According to LAK, rhombohedral Y3Pd2 intermetallic (#148) (r²SCAN geometry) (remark: a lower, magnetic state may exist) has an average carrier speed at the Fermi level of 2.02 ×10⁵ m/s. At the optB88-vdW//rev-vdW-DF2 level, the reaction Al(N(CH3)2)2(iPr-amd)* → Al(N(CH3)2)2* + iPr-amd* on Al-terminated θ-CuAl2(001) (iPr-amd: N,N'-diisopropylacetamidinate) (remark: the same calculation in rev-vdW-DF2 missed its lab check; the surface itself rearranges; a much lower path may exist; DFT didn't follow the whole path) shows an intrinsic activation energy of the surface step, from the adsorbed reactant of 2.16 eV and an apparent activation energy relative to the gas-phase reactant of -0.19 eV. According to RPA on r2SCAN's orbitals, an extra Al atom in amorphous TiO2 (charge +3, mean over cells) (remark: not checked against measurements; a learned potential made the glass; from 1 of 3 cells) has a shift relative to r2SCAN in the migration barrier over 10 Å from the lowest site of -0.09 eV. At the RPBE//rev-vdW-DF2 level, atomic Si adsorbed on Al/Co-terminated CoAl(110) (remark: the same calculation in rev-vdW-DF2 missed its lab check) shows a formation energy referenced to gas-phase SiH4 and H2 of -0.45 eV. At the ωB97X-D3(BJ) level, gaseous MoCl2(NCMe)⁻ (quartet, anion of: (acetonitrile)dichloromolybdenum) (remark: a ground state's spin is unsure) shows a zero point energy (ZPE) of 1.321 eV. According to HISS, near-interface N vacancy in SiO2/GaN(1-100) (3.4 Å into the GaN from interface 2, site bonded to 4 Ga) (remark: one site in one model; the same calculation in HSE06 missed its lab check) has a +3/+1 CTL relative to the GaN VBM of 0.92 eV, a +1/0 CTL relative to the GaN VBM of 3.46 eV and a 0/-1 CTL relative to the GaN VBM of 3.59 eV. At the TASK on r2SCAN geometries level, heavily S-doped GaN (P6₃mc) at a doping level of 9.2×10²⁰ cm⁻³ (2.08% of N replaced) (periodic neutral impurities, r2SCAN lattice of the undoped host, spin-orbit coupling neglected) (remark: the same calculation in HSE06 missed its lab check) shows a Fermi energy measured from the top of the valence band of 4.129 eV, an absorption-edge blueshift of 1.308 eV, an electron optical effective mass of 0.410 m0 and an unscreened Drude plasma energy of 1.76 eV. At the r2SCAN+rVV10//rev-vdW-DF2 level, gamma′-Ni3Al (Pm-3m) (remark: only collinear orders in a small cell were searched) shows a net magnetisation per formula unit of 0.91 Bohr magnetons and a site magnetic moment (max.) of 0.33 Bohr magnetons. In experiments on it, the ordered moment is 0.075 μB (cubic Cu3Au type (L1_2), for Ni, magnetisation). At the harmonic transition-state theory on rev-vdW-DF2 level, the reaction AlH(EtCp)* → AlH* + (EtCp)* on Al-terminated RuAl(100) (remark: this method missed its lab check on barriers; DFT didn't follow the whole path) shows a log₁₀ of the forward rate constant kf (s⁻¹) at 200 °C of 8.7, a log₁₀ of the forward rate constant kf (s⁻¹) at 300 °C of 9.4, a log₁₀ of the forward rate constant kf (s⁻¹) at 400 °C of 9.8 and a log10 of the reverse rate constant in s⁻¹ at 300 °C, per site at unit coverages of 8.0. According to RPBE//rev-vdW-DF2, dissociation of adsorbed SiCl2I into SiCl2* and I* on Si-terminated C54 TiSi2(111) has an intrinsic activation energy of the surface step, from the adsorbed reactant of 0.04 eV. According to r2SCAN-D4//ωB97X-D3(BJ), the gas-phase dissociative ionization e⁻ + TeMe(SH) → Te(SH) + CH3⁺ + 2 e⁻ (remark: not checked against measurements) has a thermochemical threshold Eth(0 K) of 12.10 eV. At the harmonic transition-state theory on optB88-vdW//rev-vdW-DF2 level, H2O_ads + O_ads → 2 OH_ads on the (111) surface of rhodium (remark: the same calculation in rev-vdW-DF2 missed its lab check on barriers) shows a log10 of the reverse rate constant in s⁻¹ at 300 °C, per site at unit coverages of 12.2. According to LDA, tetragonal P42/nmc HfO2 with Ce substituting 6.25% of the cations (epitaxially strained to the (111) plane of the polar phase at +3% biaxial strain, in its own lowest-energy orientation, single Hf30Ce2O64 SQS) (remark: not checked against measurements; the tetragonal cell is distorted, and is tetragonal only on average) has an average high-frequency dielectric constant ε∞ of 5.32. According to RPBE, the Al adatom on Al-terminated A15 Mo3Al(210) (most stable termination, unreconstructed) (remark: the same calculation in r2SCAN missed its lab check on pure metals' adatoms; may include the magnetism of the slab's underside; this ideal face wouldn't be stable in equilibrium) has an Em∥, migration barrier in the [001] direction of 1.39 eV and a diffusion barrier Em perpendicular to [001] of 2.18 eV. At the PBE0-D3(BJ) level, the gas-phase reaction Sn(vinyl)Cl3 → SnCl3 + vinyl (remark: not checked against measurements) shows a DH_298 (bond dissociation enthalpy) of 296.3 kJ mol⁻¹ and a reaction entropy at 298 K and 1 bar of 173 J/(mol K). At the B3LYP-D4/C-PCM level, H2SO4-mediated Si–O bond scission in the SiO2 model cluster SiF3-OSi(OH)3 in water (1 M pre-complexed etchant, +3 explicit H2O, associative route) (remark: this method missed its lab check) shows a Gibbs free energy rise ΔG (25 °C, between the two barrier-defining points of ωB97M-V) of 49.2 kJ mol⁻¹. At the r2SCAN+rVV10 level, the reaction O-H* + MoCl5 → O-MoCl4* + HCl at a full inhibitor layer of acetic acid (bound by AcOH + OH* → C2H3O2* + H2O; 3.4 per nm²), less one molecule per cell, on amorphous SiO2 surface with an OH density of 4.1 nm⁻² (simulation cell cross-section 1.45 nm²) (remark: one patch of a glass that a learned potential made; the slab has a lower form) shows a net Bader charge of the reacting O atom at the TS of -1.41 e, a net Bader charge of the reacting H atom at the TS of 0.49 e, a net Bader charge of the reacting Mo atom at the TS of 2.19 e and a net Bader charge of the reacting Cl atom at the TS of -0.48 e. According to rev-vdW-DF2, cyclo[C(CH)CH(O)CHCCCH]* → CHCCHCCCHCHO* on Ru(10-11) (remark: not checked against measurements) has a reaction energy relative to isolated adsorbed species, without coadsorbate interactions of -0.56 eV. At the ωB97M-V//ωB97X-D3(BJ) level, gaseous tBuSH (name: tert-butanethiol) shows an E(cation, optimized) − E(cation, neutral geometry) of -0.08 eV. According to PBE0-D3(BJ) on r2SCAN+rVV10 geometries, the reaction Hf-O + CH3OH → Hf-OCH3 + H-O of one molecule with one Hf-O bond in amorphous HfO2 (at one 2.17 Å bond picked as typical, with the attacked Hf bonded to 7 O, and the leaving O to 4 Hf at angles of 101°, 106° and 130° to the bond) (remark: not checked against measurements; a learned potential made the glass; other bonds change too; the search is unsure in glasses with a metal) has a pre-reactive complex energy relative to the separated reactants (free molecule and empty glass) of 2.14 eV. At the r2SCAN level, Si substituting for Co at the coincidence interface of B20 CoSi(001) with Ta-terminated WC-type TaN(0001) (antisite areal density 1/1.54 nm⁻², 8:21 coincidence-site supercell, twisted by 0°, with -0.5% and -1.5% strain on TaN) (remark: not checked against measurements; an idealized interface, with no sites tried inside the TaN; the host has moments that may be an artifact; the interface was relaxed in a higher electronic state; the conductor would break within itself first) shows a free-surface segregation energy from a substitutional site in bulk CoSi (negative if bound) (antisite atom on the TaN fracture surface) of -2.81 eV. According to PBE0-D3(BJ)//ωB97X-D3(BJ), the gas-phase dissociative electron attachment e⁻ + GaMe2(CF3) → GaMe(CF3) + CH3⁻ (remark: not checked against measurements) has a thermochemical threshold Eth(0 K) of 3.24 eV. At the ωB97X-D3(BJ) level, the abstraction SiHCl3(g) + O(g) → SiCl3(g) + OH(g) shows an entropy change from separated reactants to the triplet-path TS at 298 K and 1 bar of -100.5 J/(mol K) and a zero-point vibrational energy (ZPVE) contribution to the enthalpy of activation from the isolated reactants on the triplet surface of -10.6 kJ mol⁻¹. According to r2SCAN, Ge-doped β-Ga2O3 (C2/m, 1.67% of Ga sites substituted, 6.3×10²⁰ cm⁻³) (periodic supercell, dopant charge state q = 0, site next to 4 O, undoped r2SCAN cell parameters, site point group m, SOC not included) (remark: not checked against measurements) has a calculated undoped band-gap energy Eg0 of 2.964 eV. According to PBEsol, substitutional Si at the Hf site in an amorphous HfO2 stack between W(110) electrodes with 6.2 extra O/nm² (distance to the outermost electrode plane 3.2 Å, interface 1, in am-HfO2, coordination 7 O, sheet density 8.8×10¹³ cm⁻²) (remark: one site in one model) has a number of electrons transferred from the defect to the electrode (Bader) of 0.15 and a net atomic charge of Si from Bader analysis of 3.20 e. At the PBEsol level, anti-site disordering in monoclinic AuAl intermetallic (#11) (LRO parameter 0.00, ordered = 1, random = 0) (remark: the perfect host distorts too; the lattice partly rebuilt itself on relaxing; a cell changed shape, which a film might not allow; not fully relaxed) shows a density of states at the Fermi level of 0.29 states/(eV atom) and an energy per atom relative to the perfect crystal of 0.147 eV atom⁻¹. According to PBEsol, a native rhodium interstitial (Rh_i) in cubic RhSi (rhodium silicide) (#198) (remark: the same calculation in r2SCAN missed its lab check on diffusion in compounds) has a migration barrier Em of 1.12 eV and a diffusion activation energy Q, E_f + Em, stoichiometric composition at 300 °C of 5.38 eV. According to RPBE at r2SCAN's lattice, the hafnium-magnesium pair (Hf_Si–Mg_Si) in β-Si3N4 (charge 0, C1 symmetry, local vibrational mode: the 2nd highest of 4, mostly of atoms other than the defect's Mg) (remark: may lie within the host's longitudinal optical band) has a ν_harm of 1157 cm-1. At the r2SCAN+rVV10 level, monoclinic (P21/c) Hf0.5Zr0.5O2 with La on 12.5% of the cation sites and compensating vacancies on 3.12% of the O sites (clamped to the polar phase's (001) plane at 0% biaxial strain, in its own lowest orientation, one quasi-random Hf14Zr14La4O62 cell) shows an average effective coordination number of O of 3.2 and a mean bond length around O of 2.141 Å. At the r2SCAN-D4//ωB97X-D3(BJ) level, the gas-phase dissociation YH(OMe)2 → Y(OMe)2 + H (remark: not checked against measurements) shows a bond dissociation energy at 0 K of 2.80 eV. According to PBEsol on r2SCAN geometries, an interstitial Ag atom in hydrogenated amorphous silicon containing 10 at.% hydrogen (charge state 0, ground-state site in each structural model, averaged over models) (remark: not checked against measurements; a learned potential made the glass; charge or spin leaves the guest in some cells; the glass settled further in some cells; this method may prefer other sites) has a solution energy with respect to elemental bulk Ag of 0.58 eV and a solution energy (atomic Ag reference) of -2.51 eV. According to r2SCAN+rVV10, the reaction Hf(NMe2)4 → C8H23HfN4* + H* (by C-H scission; Hf(NMe2)4 = tetrakis(dimethylamido)hafnium) at a full inhibitor layer of (dimethylamino)trimethylsilane (bound by SiMe3(NMe2) → SiC5H14N* + ½ H2; 1.8 per nm²), less one molecule per cell, on bare Pt(111) surface (simulation cell cross-section 1.67 nm²) (remark: not checked against measurements) has a transition-state energy relative to the separated reactants of -2.63 eV, a surface reaction barrier starting from the adsorbed state of 0.79 eV, a transition-state energy difference between the inhibited and uninhibited surfaces (inhibited − uninhibited, each at its best site) of 0.90 eV and an energy change of reaction from isolated reactants to adsorbed products of -3.56 eV.